First-principles data

## NiAs-type BaO in P63/mmc
vdW-DF3-opt1 results
computed maximum bandgap in the neighbourhood of the Fermi energy: 2.438 eV
computed highest occupied to lowest unoccupied eigenvalue gap: 2.438 eV
lab value: BaO (Fm-3m): band gap 4.2 eV (single crystal)

## Zn₃In₂Se₆ in #156, V_Se⁰ (next to 3 In and 1 Zn), calculated in a cell of 33 atoms
PBE0 results
computed maximum bandgap in the neighbourhood of the Fermi energy: 1.660 eV
computed highest occupied to lowest unoccupied eigenvalue gap: 1.660 eV

## BaCa₂MgSi₂O₈ in #147
HSE06 results
computed maximum bandgap in the neighbourhood of the Fermi energy: 6.924 eV
computed highest occupied to lowest unoccupied eigenvalue gap: 6.924 eV

## β-silicon nitride, Cd_Si, 1-in-18 replacement
HSE06 results
computed maximum bandgap in the neighbourhood of the Fermi energy: 4.136 eV
computed highest occupied to lowest unoccupied eigenvalue gap: 0.661 eV
cell spin magnetic moment: 2 μB
largest single-site spin moment (m_max): 0.522 μB
lab value: undoped Si3N4 (amorphous): band gap 5.0 eV (approximate value)

## InGa₂As₃ in #20, Cd_Ga (site 1 of 2), 1-in-8 replacement
HSE06 results
computed maximum bandgap in the neighbourhood of the Fermi energy: 0.659 eV
computed highest occupied to lowest unoccupied eigenvalue gap: 0.000 eV

## Al₂SSe₂ in #44, V_Se⁰, calculated in a cell of 45 atoms
r2SCAN results
computed maximum bandgap in the neighbourhood of the Fermi energy: 1.647 eV
computed highest occupied to lowest unoccupied eigenvalue gap: 1.647 eV

## orthorhombic magnesium silicon nitride in #33, Sn_Si, 1-in-8 replacement
r2SCAN results
computed maximum bandgap in the neighbourhood of the Fermi energy: 4.020 eV
computed highest occupied to lowest unoccupied eigenvalue gap: 4.020 eV
lab value: undoped MgSiN2 (wurtzite-type superstructure, orthorhombic, Pna21): band gap 5.6 eV (powder, X-ray absorption and emission spectroscopy)

## gadolinium titanate pyrochlore, Ba_Gd, 1-in-8 replacement
PBEsol results
computed maximum bandgap in the neighbourhood of the Fermi energy: 2.796 eV
computed highest occupied to lowest unoccupied eigenvalue gap: 0.000 eV
lab value: undoped Gd2Ti2O7 (cubic pyrochlore, Fd-3m): band gap 3.5 eV